Simulation summary

- orthorhombic holmium orthocobaltite: vdW-DF-cx volume 10 Å³/atom; vs measured: volume = 10.27 Å³/atom (diffraction)
- gamma-disilver tungstate (Fd-3m): optB86b-vdW energy of formation -1.3 eV/atom; vs measured: Ag2WO4 (phase not stated): formation enthalpy = -221.2 kcal/mol (298 K)
- sodium magnesium trifluoride (Pnma): vdW-DF-cx isotropic shear modulus 42.8 GPa, isotropic Young's modulus 106 GPa, isotropic Poisson's ratio 0.243, elastic constant C11 131 GPa, elastic constant C12 38.3 GPa, elastic constant C13 47.2 GPa; vs measured: shear modulus = 46.7 GPa (orthorhombic perovskite, single crystal, 298 K, isotropic average)
- defect chalcopyrite zinc indium telluride: optB88-vdW volume 34 Å³/atom
- scheelite-type SrMoO4 (I41/a): MS2 (remark: without LO-TO splitting) top optical phonon 896 cm-1; vs measured: highest zone-centre phonon = 886 cm⁻¹ (powder, FT-Raman)
- diaspore (aluminium oxide hydroxide): r2SCAN+rVV10 elastic constant C33 267 GPa, elastic constant C44 100 GPa, elastic constant C66 134 GPa
- inverse spinel magnesium ferrite (Imma): vdW-DF2 spin moment of Fe 3.46 μB; vs measured: MgFe2O4 (spinel, Fd-3m): ordered moment = 3.89 μB (for Fe, Fe3+ on tetrahedral A site, 14 mol% Mg on A sites, neutron diffraction)
- Nb5Ga3 (I4/mcm): r²SCAN energy of formation -0.4 eV/atom; vs measured: formation enthalpy = -212 kJ/mol (powder, high-temperature direct synthesis calorimetry)